Simulation summary

Compound  Space group  System  Functional  Remark  Static dielectric constant  experiment
CsK2Na2H5  C2/m  -  DFT-r2SCAN  -  9.7  -
tetragonal lithium orthovanadate  I-42m  -  DFT-PBEsol  -  6.7  Li3VO4 (Pmn21): static permittivity 6.65 (powder, microwave dielectric measurement)
BaSrSe2O6  R-3  +0.5% uniaxial strain along [1-100]  DFT-r2SCAN  -  10.5  -
AgCd2InS4  I-42m  -  DFT-r2SCAN  doubtful  9.3  -
orthorhombic zinc germanium nitride  -  -  DFT-PBEsol  -  10.6  -
LiNbO3-type MgTiO3  R3c  +2% uniaxial strain along [11-20]  DFT-PBEsol  -  24.4  unstrained MgTiO3 (R-3): static permittivity 16 (microwave circulator material)
M-type lutetium tantalate  -  -1.5% uniaxial strain along [001]  DFT-r2SCAN  -  18.8  unstrained LuTaO4 (M'-type fergusonite, P2/a, P2/c): static permittivity 16.2 (ceramic, 300 K, infrared reflectivity fit)
tetragonal CaZn4S5  I-4m2  on the lattice of CaZn4Se5  DFT-r2SCAN  -  11.5  -
trigonal ordered Mg0.125Zn0.875O  P3m1  +3% biaxial strain in the (0001) plane, other dimensions held  DFT-r2SCAN  -  9.7  -
tetragonal Rb2LiTcO4  I-4  -  DFT-PBEsol  doubtful  10.3  -
BaAgIBr2  C2/m  -  r²SCAN+D4  -  7.9  -
rhombohedral RbLuTe2  R-3m  on the lattice of CsLuTe2  DFT-r2SCAN  -  12.6  -